{"formula": "orthorhombic Ba2CdAs2", "sg": "Cmc21, #36", "xc": "r2SCAN", "average volume per atom [Å³/atom]": 32.9, "measured": "volume = 32.18 Å³/atom (150 K, diffraction)"}
{"formula": "Ti5NbC5", "sg": "C2/m", "xc": "r2SCAN", "heat of formation [eV atom⁻¹]": -0.91}
{"formula": "cubic stannic sulfide (SnS2)", "sg": "Fd-3m, #227", "case": "Mg interstitial defect", "xc": "the study of a defect (r²SCAN, against HSE06's band edges)", "defect formation energy at mid-gap under the most favorable growth conditions [eV]": -0.60, "midgap interstitial formation energy E_form relative to the elemental phase [eV]": -3.48}
{"formula": "trigonal CrTa2S6", "sg": "P-31m, #162", "case": "(0001) face", "xc": "r²SCAN+rVV10", "surface energy γ [J m-2]": 0.18}
{"formula": "hexagonal LiLaAs", "sg": "P-6m2, #187", "case": "(10-10) face", "xc": "RPBE", "ΔE_C (RPBE) [eV]": 2.79}
{"formula": "CuCrAs2Se6", "sg": "C2", "xc": "HSE06", "theoretical electronic band gap [eV]": 1.05}
{"formula": "triclinic LiTm7Ta8C16", "sg": "P-1, #2", "xc": "r2SCAN", "bulk modulus K [GPa]": 219}
{"formula": "orthorhombic Lu2TiO5", "sg": "Cmcm, #63", "case": "vacant O site", "xc": "the study of a defect in HSE06 (with r²SCAN's lattice and size correction)", "energy distance from the anion vacancy's deepest charge transition level to the closer band edge with the HSE06 hybrid functional [eV]": 1.16, "donor level below the CBM (HSE06) [eV]": 0.92}
{"formula": "trigonal Hf2Ti3N4", "sg": "P-3m1, #164", "xc": "r2SCAN", "shear elastic modulus [GPa]": 143, "tensile modulus [GPa]": 358}
{"formula": "tetragonal Mn8Co", "sg": "I4/mmm, #139", "xc": "r2SCAN", "average volume per atom [Å³/atom]": 14.1}
{"formula": "tetragonal lanthanum oxytelluride (La2O2Te)", "sg": "I4/mmm, #139", "xc": "G0W0 with the Bethe-Salpeter equation (from r²SCAN)", "remark": "estimated for the indirect exciton, with the direct one at 3.68 eV", "theoretical G0W0+BSE optical gap [eV]": 3.09}
{"formula": "Mg2VO3", "sg": "P-3m1", "xc": "r²SCAN+U", "max. atomic moment [μ_B]": 2.18, "spontaneous magnetization [T]": 0.00, "energetic preference for ferromagnetism over the lowest-lying alternative ordering [meV per magnetic atom]": -272}
{"formula": "monoclinic MnSbSe4", "sg": "P2/m, #10", "xc": "r²SCAN+rVV10", "density ρ [g/cm^3]": 5.75, "energy relative to competing phases [meV/atom]": 37, "E_coh [eV atom⁻¹]": 3.27, "Fermi-level density of states [per eV per atom]": 0.36}
{"formula": "BaPdAuBi2", "sg": "P21/m", "xc": "r²SCAN+rVV10", "average energy of a set of vacancies [eV]": 0.78}
{"formula": "cubic Na6SrBr8", "sg": "Fm-3m, #225", "xc": "r²SCAN+rVV10", "bulk modulus K [GPa]": 20}
{"formula": "tetragonal Cu2ZnSiTe4", "sg": "I-4, #82", "xc": "HSE06", "net magnetization [μ_B/atom]": 0.00}
{"formula": "jagüéite (Cu2Pd3Se4)", "xc": "PBEsol", "average volume per atom [Å³/atom]": 16.9}
{"formula": "hexagonal TmCuAl", "sg": "P-62m, #189", "case": "pair: Al Cu", "xc": "a learned potential", "ML-potential energy change for the most favourable interchange of two atoms (ML-relaxed cells, not DFT-relaxed) [eV]": 0.69, "MLIP energy of the most stable alternative ordering relative to the crystal (smallest cells, or any cell if clearly below the crystal, relaxed with the MLIP but not DFT) [meV/atom]": 72}
{"formula": "monoclinic RbTlO", "sg": "C2/m, #12", "xc": "HSE06", "theoretical electronic band gap [eV]": 1.98}
{"formula": "trigonal W5InB18", "sg": "P3m1, #156", "case": "dilute solid solution of indium", "xc": "r2SCAN", "impurity solution enthalpy [eV]": 4.60, "dopant solution enthalpy ΔH_sol at the solid solubility limit [eV]": 4.60, "solute misfit volume ΔV [Å3]": 7.4}
{"formula": "monoclinic Pb2GeS4", "sg": "P21/c, #14", "xc": "r2SCAN", "heat of formation [eV atom⁻¹]": -0.59}
{"formula": "SrSnO2", "sg": "Pmmn", "xc": "rev-vdW-DF2", "density ρ [g/cm^3]": 4.73, "energy relative to competing phases [meV/atom]": 108}
{"formula": "trigonal Mg2ZnO3", "sg": "P-3m1, #164", "xc": "r²SCAN+U", "heat of formation [eV atom⁻¹]": -2.57}
{"formula": "Ba2Ta2O7", "sg": "Immm", "xc": "r²SCAN+rVV10", "average volume per atom [Å³/atom]": 14.7}
{"formula": "orthorhombic SrZn2O3", "sg": "Cmc21, #36", "xc": "r²SCAN+rVV10", "density ρ [g/cm^3]": 5.26, "energy relative to competing phases [meV/atom]": 34, "E_coh [eV atom⁻¹]": 4.42}
{"formula": "Ta7Fe6", "sg": "R-3m", "case": "(0001) surface", "xc": "r2SCAN", "energy of adsorption of COOH (r²SCAN meta-GGA) [eV]": -2.95, "energy of adsorption of HCOO (r²SCAN meta-GGA) [eV]": -4.16, "r2SCAN adsorption energy difference (COOH minus HCOO) [eV]": 1.213}
{"formula": "hexagonal moly disulfide (MoS2)", "sg": "P63/mmc, #194", "case": "Cr substitutional on Mo", "xc": "the study of a defect in HSE06 (with r²SCAN+rVV10's lattice and size correction)", "defect acceptor ionization energy EA − EV calculated with HSE06 [eV]": 0.62, "depth of the deepest CTL from the closest band edge (HSE06 hybrid functional) [eV]": 0.62}
{"formula": "tetragonal Y10S19", "sg": "P42/n, #86", "xc": "r²SCAN+rVV10", "bulk modulus K [GPa]": 91}
{"formula": "tetragonal Be7ZnSn8As16", "sg": "I-4, #82", "xc": "r²SCANh", "theoretical electronic band gap [eV]": 1.44}
{"formula": "orthorhombic Bi3NbO7", "sg": "C2221, #20", "case": "Ni substitutional on Bi", "xc": "r²SCAN, against HSE06's band edges", "donor CTL below the CB minimum [eV]": 2.08, "acceptor level position above Ev [eV]": 1.26, "trap depth of the deepest defect level, relative to the nearest band edge [eV]": 1.26}
{"formula": "triclinic Ca16Cr15AsO48", "sg": "P-1, #2", "xc": "r²SCAN+U", "bulk modulus K [GPa]": 192}
{"formula": "Sc4Pt3Ga", "sg": "R-3m", "xc": "r2SCAN", "E_surf for the lowest-energy termination of the most easily formed face [J m-2]": 1.18, "electron work function for the energetically most favorable surface orientation and termination [eV]": 2.53}